Simulation summary

| Crystal | Space group | Case | Functional | Remark | Result | experiment |
|---|---|---|---|---|---|---|
| 2H-ZnSe | - | -1.5% uniaxial strain along [1-100] | Stillinger-Weber (force field) | - | cell volume per atom 23 A^3/atom | unstrained ZnSe (P63mc): volume = 22.39 Å³/atom (diffraction) |
| CoCu2Al4 | No. 12 | +2% biaxial strain in the (001) plane | HISS | - | D(E) averaged from about 0.2 eV below to about 0.2 eV above E_F 0.284 states/eV per atom; E_strained − E_unstrained 3.505 meV atom⁻¹; average of the two in-plane principal stresses (tension taken as positive) 1.517 GPa | - |
| CsCuAs | No. 12 | - | HSE12s | - | cell volume per atom 32 A^3/atom | - |
| Zr2PdCu | P4/mmm | - | GGA-PBEsol | - | D(E) averaged from about 0.2 eV below to about 0.2 eV above E_F 1.067 states/eV per atom; mean magnitude of the group velocity on the Fermi surface 3.425 10⁵ m/s; G_H 27.32 GPa; Hill Young's modulus E_H 77.02 GPa; elastic constant C11 165.1 GPa; elastic constant C12 142.1 GPa | - |
| UAuSb2 | No. 129 | +3% biaxial strain in the (001) plane | SOGGA | - | calculated energy gap 0.0 eV | - |
| KGdSeS | No. 10 | - | GGA-PBEsol | - | hole effective mass m_h* harmonically averaged over directions 0.421 mₑ; G_H 25.83 GPa; Hill Young's modulus E_H 63.99 GPa; maximum local spin moment 6.929 μB; Poisson's ratio (Hill) 0.239; longitudinal sound speed in the polycrystalline material 4.005 km/s | - |
| NiCuAg | No. 74 | at 4.5 GPa | HISS | - | D(E) averaged from about 0.2 eV below to about 0.2 eV above E_F 0.283 states/eV per atom | - |
| Fe3As | No. 221 | - | SOGGA | - | Debye temperature (elastic) 202.0 K | - |
| CsRb2ReO4 | No. 113 | - | SevenNet-0 (machine-learned potential) | - | maximum phonon frequency at Γ (simulation cell) 741.5 1/cm; ΔE vs. I-4 order -7.159 meV atom⁻¹ | - |
| Ti4Ru | I4/m | - | DFT-LDA | - | D(E) averaged from about 0.2 eV below to about 0.2 eV above E_F 1.371 states/eV per atom | - |
| As8Te3 | No. 166 | at 0.5 GPa | r2SCAN+D3(BJ) | doubtful: the k-mesh, or the interpolation on it, may be too coarse | D(E) averaged from about 0.4 eV below to about 0.4 eV above E_F 0.191 states/eV per atom | - |
| CdAl2O4 | No. 11 | -2% biaxial strain in the (001) plane | r²SCAN | - | longest Cd–neighbour distance in the first coordination sphere 2.542 Å; out-of-plane strain normal to (001) 1.384 % | - |
| Fe5RhPt2 | No. 139 | - | MACE-MPA-0 (machine-learned potential) | - | cell volume per atom 13 A^3/atom | - |
| MoNbCN | No. 12 | - | DFT-LDA | doubtful: it includes the strain energy of another functional's geometry | formation energy per atom -0.8 eV/atom | - |
| β-SnSe | No. 63 | at 1 GPa | rVV10 | - | calculated lowest direct band-gap energy E_dir 0.325 eV | SnSe (orthorhombic (GeS-type, Pnma)) at ambient pressure: smallest direct gap = 1.07 eV (single crystal, 20 K, photoreflectance) |
| MgPbSeTe | No. 25 | - | GGA-PBEsol | - | formation energy per atom -0.6 eV/atom | - |
| brannerite-type ZnV2O6 | No. 12 | - | vdW-DF-cx | - | calculated energy gap 2.3 eV | band gap = 2.09 eV (powder, diffuse reflectance) |
| TaRuSi | No. 62 | - | PET-OMat-S (machine-learned potential) | without LO-TO splitting | highest-frequency Γ mode without LO–TO splitting 407 1/cm | - |
| CoNb | No. 221 | - | HSE | - | D(E) averaged from about 0.2 eV below to about 0.2 eV above E_F 0.268 states/eV per atom; degree of spin polarisation around E_F 19.11 %; maximum local spin moment 1.861 μB | - |
| Pb2Hg2S3Te | No. 38 | - | HSE | - | cell volume per atom 31 A^3/atom | - |
| CdSnSeTe | - | sheet, +2% biaxial strain in its plane | GGA-PBEsol | without LO-TO splitting | highest-frequency Γ mode without LO–TO splitting 175 1/cm | - |
| NpAsS | No. 129 | - | OFR2 | - | magnetization M 1.2 μB per atom | - |
| Fe3Al2 | No. 43 | -1.6% biaxial strain in the (010) plane | PET-OMat-S (machine-learned potential) | - | cell volume per atom 12 A^3/atom | - |
| C12H12Cl4CuN2 | No. 2 | - | rVV10 | - | cell volume per atom 11 A^3/atom | volume = 11.58 Å³/atom (273 K, diffraction) |
| CH7P7O4 | No. 7 | - | HSEsol | - | conduction-band effective mass 2.38 mₑ | - |
| Pu2Co | P-62m | - | rVV10 | - | calculated energy gap 0.0 eV | - |
| Sc3Ti3Rh4In6 | No. 38 | - | MACE-MPA-0 (machine-learned potential) | - | formation energy per atom -0.6 eV/atom | - |
| RuGaO4 | P21/c | - | PBEsol+DMFT | - | max. long-lived d moment (PM state) 2.255 μB; maximum instantaneous local moment of a d shell 2.602 μB | - |
| CrB2 | R-3m | - | r²SCAN | - | cell parameter a 2.907 Å; unit-cell edge length c 19.11 Å; D_calc 5.245 g/cc; average nearest-neighbor distance ⟨d_NN⟩ 1.853 Å; distance from chromium to the closest atom in its first coordination shell 2.088 Å; longest Cr–neighbour distance in the first coordination sphere 2.220 Å | CrB2 (P6/mmm): density = 5.2 g/cm³ (theoretical density) |
| V2FeCo3 | No. 5 | - | GGA-PBEsol | - | cell volume per atom 11 A^3/atom | - |
| Al8P5Bi3 | No. 38 | - | DD-r2SCANH | - | calculated lowest direct band-gap energy E_dir 1.096 eV | - |
| Co2Pt3Ni2 | No. 8 | - | EAM (force field) | - | G_H 57.79 GPa; Hill Young's modulus E_H 158.6 GPa; Poisson's ratio (Hill) 0.372; longitudinal sound speed in the polycrystalline material 4.271 km/s; transverse elastic wave velocity in the polycrystal 1.925 km/s; Debye temperature (elastic) 278.6 K | - |